Simulation summary

- willemite-II silicon nitride: r2SCAN+D4 cell volume per atom 9 Å³ per atom [measured: Si3N4 (P63/m): volume = 10.42 Å³/atom (diffraction)]
- YSc₂GaN₄ (I-4m2): PET-OMat-S+D3(BJ) (machine-learned potential) lowest zone-center optical phonon frequency (negative if imaginary) -138.8 1/cm
- CoPdSbAs (Pmm2): DFT (PBEsol) (remark: doubtful: two programs disagree under PBEsol) electronic density of states near the Fermi level (within about 0.2 eV) 0.589 states/eV per atom
- HfTiZr₂O₈ (I-42m), [001] axis strained uniaxially by +0.75%: r2SCAN meta-GGA lattice parameter a 5.025 angstrom, c 10.48 angstrom, mass density 6.734 g cm⁻³, average nearest-neighbor distance ⟨dNN⟩ 1.981 angstrom, minimum first-shell distance around Ti 1.856 angstrom, distance from Ti to its farthest first-shell neighbor 1.856 angstrom
- In₇P₆As (R3m): DFT (PBEsol) lattice parameter a 4.178 angstrom, c 71.64 angstrom, mass density 4.896 g cm⁻³, average nearest-neighbor distance ⟨dNN⟩ 2.551 angstrom, minimum first-shell distance around P 2.543 angstrom, distance from P to its farthest first-shell neighbor 2.553 angstrom
- Li₂TaNbO₆ (R3): RPBE computed minimum direct energy gap 3.641 eV
- Cs₄BaBr₆ (R-3c), uniaxially strained by +3.6% along [11-20], zero transverse strain: DFT (PBE) strain energy 2.245 meV per atom, uniaxial stress (tension positive) 0.402 GPa
- Ag2Hg (P6/mmm): PET-OMAD-S (machine-learned potential) heat of formation 0.1 eV/atom
- CrVTe₄ (P2/m), sheared by +5.4% between the [010] and [001] axes: rev-vdW-DF2 net magnetization 0.6 μ_B/atom
- ordered W₀.₅Mo₀.₅Te₂, atomically thin sheet, under an in-plane biaxial strain of +2.4%: DFT (PBE) VBM depth below vacuum 4.9 eV
- CoPtGeSi (Pm): LDA (VWN) electronic density of states near the Fermi level (within about 0.2 eV) 0.237 states/eV per atom
- BaSrHf₂O₆ (P4/mmm), [001] axis strained uniaxially by +0.5%: DFT (PBE) cell volume per atom 15 Å³ per atom
- YAlO3 (R-3c): DFT (PBE) hole effective mass (harmonic mean over directions) 0.946 m_e
- HfZr₂O₆ (P-3m1): DFT (PBEsol) computed VBM–CBM gap 3.3 eV
- ordered Sc₀.₇₅In₀.₂₅N (C2/m): DFT (PBEsol) mean In-site bond distance (CN = 6) 2.312 angstrom
- Ag₂Li₂Ta₃NbO₁₂ (R3), +1.6% biaxial strain parallel to (0001): DFT (PBEsol) strain energy 3.507 meV per atom, average in-plane normal stress (+ tensile, − compressive) 3.329 GPa